Yb5Ge3 (P63/mcm): theory against experiment

Volume: calculated: DFT (r2SCAN) 25.81 Å³/atom | measured: 24.80 Å³/atom (diffraction)